First-principles data

formula	space group	case	theory	cell volume per atom [A^3/atom]	measured
WNbO4	Cmmm, no. 65	-	DFT (LDA)	11.1	-
ordered Sn0.25Ge0.25Si0.5O2	P3m1, no. 156	-	rigid-ion Morse (force field)	20.6	-
ordered Ga1.5Al0.5NAs	Cmm2, no. 35	biaxially strained by +1% in the (001) plane	DFT (PBEsol)	16.3	-
ordered Sc0.25In0.25Al0.5N	Cmmm, no. 65	-	DFT (PBEsol)	10.3	-
tantalum pentoxide	Pmm2, no. 25	biaxially strained by +1% in the (100) plane	PET-OMAD-S+D3(BJ) (machine-learned potential)	12.4	unstrained Ta2O5 (Pmmm): volume = 12.73 Å³/atom (diffraction)
ZrSi3O8	R3m, no. 160	under 2 GPa pressure	DFT (PBE)	19.9	-
Sn3SiGe5C9	P31m, no. 157	biaxially strained by +2% in the (0001) plane	SevenNet-0 (machine-learned potential)	13.9	-
bismuth monotelluride	Fm-3m, no. 225	biaxially strained by +1% in the (110) plane	DFT (LDA)	32.7	unstrained BiTe (Fm-3m): volume = 33.85 Å³/atom (diffraction)
NbTaO5	Pmc2_1, no. 26	biaxially strained by -0.75% in the (001) plane	DFT (r2SCAN)	17.0	-
rock-salt hafnium carbide	-	-	DFT (PBEsol)	12.2	-
zinc metastannate	R3c, no. 161	biaxially strained by +2% in the (0001) plane	rigid-ion Morse (force field)	11.3	-
Pb3Cd2Se5	C2/m	-	MACE-MPA-0 (machine-learned potential)	27.6	-